Computed values

With GGA-PBE, we obtain for GaCu2ScO4 [P2/m] (with the lattice vectors of ScCu2InO4) a lowest optical phonon at the zone centre (negative if imaginary) of 56.94 cm⁻¹.

Calculations on FeCsTe2 [C2/c] with PET-OMat-S (machine-learned potential) yield a lowest optical phonon at the zone centre (negative if imaginary) of 31.52 cm⁻¹.

Calculations on hafnium zirconate [P-4m2] with MS2 yield a lowest optical phonon at the zone centre (negative if imaginary) of 79.49 cm⁻¹.

In experiments on unstrained BAs (F-43m), the refractive index is 3.29 (at 657 nm, Fabry-Perot interference). Calculations on c-boron monoarsenide (+2.25% [110]/[001] shear strain) with GGA-PBEsol yield a lowest optical phonon at the zone centre (negative if imaginary) of 681.2 cm⁻¹, a mean electronic relative permittivity of 9.891 and a long-wavelength refractive index (mean over directions) of 3.145.

With PET-MAD-S 1.6 (machine-learned potential), we obtain for OsPBi [Pmn21] a lowest optical phonon at the zone centre (negative if imaginary) of 74.50 cm⁻¹.

With r²SCAN, we obtain for AlB2-type zirconium boride [P6/mmm] (uniaxial strain ∥ [11-20]: +1.2%) a lowest optical phonon at the zone centre (negative if imaginary) of 446.0 cm⁻¹.

Calculations on 2H-aluminium nitride (uniaxial strain ∥ [11-20]: +2%) with r²SCAN yield a lowest optical phonon at the zone centre (negative if imaginary) of 249.4 cm⁻¹.

With GFN1-xTB (tight binding), we obtain for CuAu-ordered InGaP2 [P-4m2] a lowest optical phonon at the zone centre (negative if imaginary) of 69.20 cm⁻¹.

Calculations on a sheet of iron monoselenide (ε_biax = +1% in plane) with GGA-PBEsol (remark: doubtful) yield a lowest optical phonon at the zone centre (negative if imaginary) of 148.6 cm⁻¹.

Calculations on wurtzite copper monoiodide with GGA-PBEsol yield a lowest optical phonon at the zone centre (negative if imaginary) of 38.44 cm⁻¹.

With LDA, we obtain for Bi7As3 [Cm] a lowest optical phonon at the zone centre (negative if imaginary) of 29.82 cm⁻¹.

With GFN1-xTB (tight binding), we obtain for wurtzite indium monophosphide (uniaxial strain ∥ [0001]: +3%) a lowest optical phonon at the zone centre (negative if imaginary) of 49.50 cm⁻¹.

With PBE+D3(BJ), we obtain for aluminum chloride oxide [Pmmn] a lowest optical phonon at the zone centre (negative if imaginary) of 121.3 cm⁻¹.

Calculations on praseodymium(III) nitride [Fm-3m] (+0.5% equibiaxial strain in (001)) with SevenNet-0 (machine-learned potential) yield a lowest optical phonon at the zone centre (negative if imaginary) of 156.9 cm⁻¹.

Calculations on InGaAsSb [Pmm2] with rev-vdW-DF2 (remark: doubtful: the pseudopotential, basis or grid may have caused an error) yield a lowest optical phonon at the zone centre (negative if imaginary) of -28.75 cm⁻¹.

Calculations on Sn2MnBa [I4/mmm] with PET-OMat-S (machine-learned potential) yield a lowest optical phonon at the zone centre (negative if imaginary) of 20.83 cm⁻¹.

Calculations on SrPbRu2O6 [I-42m] with MACE-MPA-0 (machine-learned potential) yield a lowest optical phonon at the zone centre (negative if imaginary) of -86.46 cm⁻¹.

Calculations on VTiTa2Si4 [P2/m] with PET-OMat-S (machine-learned potential) yield a lowest optical phonon at the zone centre (negative if imaginary) of -34.55 cm⁻¹.

Calculations on HgPb2SeTe2 [P-3m1] with PET-OMat-S (machine-learned potential) yield a lowest optical phonon at the zone centre (negative if imaginary) of 26.64 cm⁻¹.

Calculations on Ga4InAlAs6 [Cm] (+1.2% equibiaxial strain in (001)) with GGA-PBEsol yield a lowest optical phonon at the zone centre (negative if imaginary) of 54.67 cm⁻¹.

Calculations on zinc germanium dinitride [P3m1] with GGA-PBEsol yield a lowest optical phonon at the zone centre (negative if imaginary) of 117.5 cm⁻¹.

With PET-OMat-S (machine-learned potential), we obtain for barium iron tantalate [P4/mmm] a lowest optical phonon at the zone centre (negative if imaginary) of 59.53 cm⁻¹.

With PET-OMAD-S (machine-learned potential), we obtain for a sheet of SnSSe (ε_biax = +1% in plane) a lowest optical phonon at the zone centre (negative if imaginary) of 133.8 cm⁻¹.

With PET-OMAD-S (machine-learned potential), we obtain for Zn3SeTe2 [P3m1] a lowest optical phonon at the zone centre (negative if imaginary) of 38.48 cm⁻¹.